compound	space group	case	lab value	functional	remark	result
Bi3 Sb1 Se6	-	ultrathin sheet	-	PW91	doubtful	ionization potential 5.73 eV
orthorhombic Nb1 P2 Ta1	No. 44	+3% biaxial strain in the (100) plane	-	WC	-	energy relative to the unstrained cell 27.54 meV/atom; mean in-plane stress, positive in tension 9.249 GPa
cubic In1 Ti3	No. 221	-	-	PET-OMat-S (machine-learned potential)	-	lowest optical phonon at the zone centre (negative if imaginary) 152.7 cm⁻¹
rhombohedral Al1 N2 Sc1	No. 166	+3.6% biaxial strain in the (10-10) plane	-	MACE-MPA-0 (machine-learned potential)	-	volume 10.6 Å³ per atom
In2AlP3	P-3m1	-	-	PET-OMat-S (machine-learned potential)	-	volume 19.4 Å³ per atom
tetragonal Co1 O7 Sn2 Sr2	No. 113	-	-	r²SCAN	-	largest spin moment on one atom 2.630 μB
CdHgSTe	Pmm2	-	-	PBE+D4	-	volume 30.3 Å³ per atom
tetragonal Au1 Fe1 Ga2	No. 123	-	-	PBEsol	-	elastic constant C33 152.0 GPa; elastic constant C44 1.18 GPa; Poisson's ratio (Hill average) 0.445
orthorhombic lithium chromium titanate	No. 74	+2.4% biaxial strain in the (010) plane, other dimensions held	-	LDA	-	net moment 0.00 μB per atom
rhombohedral Ag1 La1 O2	No. 166	-	-	MS2	-	volume 19.3 Å³ per atom
tetragonal Cd2 Se1 Te1	No. 115	-	-	PBEsol	-	lattice constant a 4.458 Å; lattice constant c 6.268 Å; density 5.750 g/cm³; mean distance to the nearest neighbour 2.695 Å; shortest distance from Se to its first shell of neighbours 2.664 Å; longest distance from Se to its first shell of neighbours 2.664 Å
rock-salt SrSe	Fm-3m	+2.4% uniaxial strain along [001]	unstrained SrSe (Fm-3m): static permittivity 8.5	PBEsol	-	static permittivity 12.0